Simulation summary

Compound; Symmetry; System; experiment; Functional; Remark; Result
GdFeC2; Amm2; -; a = 3.69, b = 4.559, c = 6.007 Å (polycrystal, powder diffraction, on the paper's own axes); GGA-PBEsol; doubtful; "a 3.672 Å; unit-cell edge length b 4.508 Å; unit cell dimension c 5.824 Å; D_calc 8.168 g/cm³; ⟨d_NN⟩ 1.826 Å; minimum distance between any two atoms 1.405 Å"
YB6; Pm-3m; Ti substituting for Y, 1 in 8; -; GGA-PBEsol; -; "a 4.078 Å; mean dopant-site bond length (CN = 24) 3.065 Å; relative change in volume per atom 0.202 %"
ScTiNi₄Al₂; P4/mmm; -; -; r²SCAN; -; "a 4.184 Å; unit cell dimension c 5.954 Å"
LaAgZn₂; Pnma; -; -; r²SCAN; -; "a 7.076 Å; unit-cell edge length b 4.537 Å; unit cell dimension c 10.38 Å; D_calc 7.527 g/cm³; ⟨d_NN⟩ 2.761 Å; minimum distance between any two atoms 2.624 Å"
Ga₂S₂Te; I4₁md; Se-for-S substitution (Se_{S}), site fraction 1/12; -; r²SCAN; -; "a 7.157 Å; unit cell dimension c 10.28 Å; mean dopant-site bond length (CN = 3) 2.448 Å; relative change in volume per atom 0.940 %"
Ti₂Co₄Al₃; P3̄m1; Sn-for-Al substitution (Sn_{Al}) (14-fold site), site fraction 1/12; -; GGA-PBEsol; -; "a 4.100 Å; unit cell dimension c 7.743 Å; mean dopant-site bond length (CN = 14) 2.793 Å; relative change in volume per atom 1.674 %"
hexagonal dicobalt phosphide; -; -; a = 5.742, c = 3.457 Å; GGA-PBEsol; -; "a 5.656 Å; unit cell dimension c 3.359 Å"
L12 NbRh₃; -; Al-for-Rh substitution (Al_{Rh}), x_Al = 4.17%; -; r²SCAN; -; "a 3.869 Å; mean dopant-site bond length (CN = 12) 2.745 Å; relative change in volume per atom 0.248 %"